First-principles data

We ran HSE06@PBE on an isolated sheet of In2SeS in P-3m1, trigonal (thickness of 3 layers) and found that its theoretical minimum direct band gap is 1.635 eV.
We ran r2SCAN+D3(BJ)-ATM on a (10-10)-oriented surface of 2H delafossite CuGaO2 (13.1 Å thick film) and found that its theoretical minimum direct band gap is 1.483 eV. In the lab, bulk CuGaO2 (Pna21) shows a band gap of 1.47 eV (powder, diffuse reflectance absorption edge).
When a (010)-oriented surface of CsHClF in Ima2, orthorhombic (10.3 Å thick film) is calculated with LAK, the theoretical minimum direct band gap is 5.555 eV.
We ran r2SCAN+D3(BJ)-ATM on an isolated sheet of brucite-type H2ZnO2 (thickness of 4 layers) and found that its theoretical minimum direct band gap is 3.043 eV.
We ran r2SCAN meta-GGA on a (010)-oriented surface of brookite titanium(IV) oxide in Pbca, orthorhombic (4.6 Å thick film) and found that its theoretical minimum direct band gap is 3.808 eV. Experiment gives bulk TiO2 (brookite, Pbca) a band gap of 3.0 eV.
When SnGeSi4 in Imm2, orthorhombic is calculated with HSE06@PBE, the theoretical minimum direct band gap is 0.923 eV.
We ran HSE06 hybrid DFT on sphalerite-type cadmium(II) selenide and found that its theoretical minimum direct band gap is 1.451 eV. Experimentally, it has a band gap of 1.7 eV (zincblende, 300 K).
When the (010) surface of Hg2ZnTe3 in Imm2 (13.8 Å film) is calculated with HSEsol, the theoretical minimum direct band gap is 1.127 eV.
We ran DFT (PBE) on an isolated sheet of BiSbTe3 in R3m, rhombohedral (1 layer thick) and found that its theoretical minimum direct band gap is 1.082 eV.
When CdPbTe2 in R-3m, rhombohedral is calculated with HSE06 hybrid DFT, the theoretical minimum direct band gap is 1.346 eV.
We ran HSE06 hybrid DFT on a (10-10)-oriented surface of 2H-aluminium nitride (10.8 Å thick film) and found that its theoretical minimum direct band gap is 3.901 eV. When bulk AlN (wurtzite, P63mc) is measured, the band gap is 6.2 eV (298 K).
When the (010) surface of MgCd3O4 in Amm2 (13.0 Å film) is calculated with optB88-vdW, the theoretical minimum direct band gap is 0.547 eV.
When Zn2MgO3 in Imm2, orthorhombic is calculated with HSE06 hybrid DFT, the theoretical minimum direct band gap is 3.099 eV. Measurements on Zn2MgO3 (alloy, P63mc) find a band gap of 3.99 eV (film, optical transmission).
We ran WC on the (110) surface of CaMgGe in F-43m (19.2 Å film) and found that its theoretical minimum direct band gap is 0.773 eV.
When the (11-20) surface of NaSnP in P63mc (3.8 Å film) is calculated with r2SCAN meta-GGA, the theoretical minimum direct band gap is 0.873 eV.
We ran B3LYP on the (110) surface of CaCrO4 in I41/amd (13.0 Å film) (remark: doubtful) and found that its theoretical minimum direct band gap is 3.816 eV.
We ran DFT (PBE) on dicesium trisulfide in Cmc2_1, orthorhombic and found that its theoretical minimum direct band gap is 1.506 eV.
When ZnMgSe2 in P3m1, trigonal is calculated with HSE06 hybrid DFT, the theoretical minimum direct band gap is 2.785 eV.
When a (010)-oriented surface of Ga2InP3 in Imm2, orthorhombic (11.8 Å thick film) is calculated with HSE06@PBE, the theoretical minimum direct band gap is 2.201 eV.
We ran HSE06@PBE on a (100)-oriented surface of SnSi3 in P2/m, monoclinic (5.7 Å thick hydrogen-passivated film) and found that its theoretical minimum direct band gap is 2.021 eV.
When a (100)-oriented surface of ZnCd4S2Se3 in Imm2, orthorhombic (6.2 Å thick film) is calculated with DFT (PBEsol), the theoretical minimum direct band gap is 1.657 eV.
When the (11-20) surface of Pb2STe in R-3m (8.9 Å film) is calculated with r2SCAN meta-GGA, the theoretical minimum direct band gap is 1.556 eV.
We ran HSE06@PBE on the (010) surface of CdHgZnS3 in Cm (4.1 Å film) and found that its theoretical minimum direct band gap is 2.859 eV.
We ran HSE06 hybrid DFT on an isolated sheet of GST-124 in R3m, rhombohedral (1 layer thick) and found that its theoretical minimum direct band gap is 0.734 eV.